First-principles data

formula, space group, case, expt., method, remark, result
monoclinic Br4 F4 Pb3 Sn1, Cm, +1.6% axial strain in the [010] direction, -, evGW0@r2SCAN, -, computed minimum direct band gap 3.884 eV
trigonal N4 Nb1 Ti1 Zr2, P3m1, -, -, r²SCAN, -, density of states within about 0.2 eV of the Fermi energy 0.401 states/eV per atom
MgZnP, C2/m, -, -, PBEsol+D3(BJ), -, mean atomic volume 17 Å³ per atom
monoclinic Ag2 Ge1 S3, Cc, "biaxial ε_∥ = +1%, (010) plane", unstrained Ag2 Ge1 S3 (Cmc21): volume = 22.06 Å³/atom (diffraction), HSE, -, mean atomic volume 23 Å³ per atom
YRhCuZn, F-43m, -, -, HSE, -, mean atomic volume 17 Å³ per atom
ilmenite-type magnesium metagermanate, R-3, -, -, MACE-MPA-0+D3(BJ) (machine-learned potential), -, lowest zone-center optical phonon frequency (negative if imaginary) 189.5 1/cm
RbSnP, R3m, -, -, r²SCAN, -, mean atomic volume 32 Å³ per atom
trigonal Cl6 Mg1 Rb1 Sb1, P312, -, -, AM05, -, formation enthalpy -1.4 eV/atom
tetragonal BaSe3 (barium triselenide), P-421m, +1.2% axial strain in the [100] direction, "unstrained BaSe3 (P-421m): thermal conductivity = 1.07 W/(m K) (polycrystal, 295 K, total thermal conductivity of a semiconductor)", r²SCAN, -, "lowest zone-center optical phonon frequency (negative if imaginary) 56.89 1/cm; lattice thermal conductivity at 300 K, averaged over x, y and z 0.986 W/(m·K); lattice thermal conductivity κ_⊥ (normal to c) at 300 K 1.011 W/(m·K); c-axis component of the lattice thermal conductivity tensor at 300 K 0.936 W/(m·K); mean κ_lat of the monoisotopic crystal at T = 300 K 0.990 W/(m·K)"
cubic Al2 Co1 Cu1, Fm-3m, in the IrCuAl2 lattice, -, optB88-vdW, doubtful, total magnetic moment per atom 0.0 Bohr magnetons per atom
monoclinic Hf1 Si6 Ta1 V1, P2, -, -, r2SCAN+D3(BJ), -, density of states within about 0.2 eV of the Fermi energy 0.245 states/eV per atom
trigonal Ga1 In5 Sb6, P31m, -, -, LDA, doubtful: it includes the strain energy of another functional's geometry, formation enthalpy -0.1 eV/atom
monoclinic Ga1 In1 S1 Se1, C2/m, -, -, rVV10, -, mean atomic volume 25 Å³ per atom
tetragonal Ca1 In1 La2 N1, P4/mmm, -, -, PET-OMat-S (machine-learned potential), -, mean atomic volume 26 Å³ per atom
orthorhombic Al1 Cu1 W1, Imma, -, -, MACE-MPA-0 (machine-learned potential), -, formation enthalpy -0.1 eV/atom
trigonal K1 Na1 P2 Zn2, P-3m1, -, -, DD-PBE0, -, computed minimum direct band gap 1.721 eV